First-principles data

Q: What does HSE give for Sr2MgZn (P4/mmm) (+1.12% shear strain between [100] and [001]) (remark: without LO-TO splitting)?
A: The top optical phonon is 160 cm⁻¹.

Task: estimate the GFN1-xTB (tight binding) result for ZrS3 (P21/m) (uniaxial [010] strain of +3%) (remark: doubtful: it relaxed to a cell whose proportions differ from the given one's by over 8%).
Answer: lowest optical phonon at the zone centre (negative if imaginary) 78.64 cm⁻¹

Q: What does GGA-PBEsol give for Na2SbO3F (I4mm)?
A: The bulk modulus is 89 GPa.

Q: What does HSE give for Al2AgTi (P4mm) (remark: doubtful: it includes the strain energy of another functional's geometry)?
A: The energy of formation is -0.1 eV per atom.

Task: estimate the r²SCAN result for Ba4SbTe2Cl (I4/mmm).
Answer: hole mass (harmonic mean over directions) 0.411 m_e

Task: estimate the GGA-PBEsol result for InKSTe (Cc) (fixed AgInSTe cell).
Answer: lowest optical phonon at the zone centre (negative if imaginary) 44.20 cm⁻¹

Task: estimate the HSE result for ZnPbSeTe (R3m) (fixed HgZnSeTe cell).
Answer: theoretical band gap 1.1 eV

Q: What does GGA-PBEsol give for Sr2AgAs (R-3m)?
A: The lowest optical phonon at the zone centre (negative if imaginary) is 64.84 cm⁻¹.

Q: What does GGA-PBEsol give for Mg2CaH6 (P4/mmm)?
A: The volume is 12 Å³ per atom.

Q: What does PET-OMat-S (machine-learned potential) give for In4P2AsSb (R3m) (remark: without LO-TO splitting)?
A: The top optical phonon is 296 cm⁻¹.

Task: estimate the r2SCAN+D3(BJ) result for RhBiI6 (C2) (uniaxial [100] strain of -0.75%).
Answer: lattice constant a 7.253 Å, lattice constant b 12.69 Å, lattice constant c 7.121 Å, density 5.762 g/cm³, mean distance to the nearest neighbour 2.743 Å and shortest distance from I to its first shell of neighbours 2.691 Å

Task: estimate the r2SCAN+D3(BJ)-ATM result for Ba2Cu2STeSe (Cm) (-1% biaxial strain in the (001) plane).
Answer: theoretical band gap 1.2 eV

Task: estimate the GGA-PBEsol result for Li4Si2SeS5 (P1).
Answer: static permittivity 7

Task: estimate the vdW-DF-cx result for Fe6Ir2RhAu3 (C2/m) (remark: doubtful: it includes the strain energy of another functional's geometry).
Answer: energy of formation 0.1 eV per atom

Q: What does HSE give for hcp Zn (P63/mmc) (unrelaxed symmetry: Cmcm)?
A: The theoretical band gap is 0.0 eV.
Measurements on Zn (P63/mmc) find a band gap of 0 eV (a metal, no gap).

Task: estimate the MACE-MPA-0+D3(BJ) (machine-learned potential) result for Lu2SrBaSe6 (Cm).
Answer: bulk modulus 30 GPa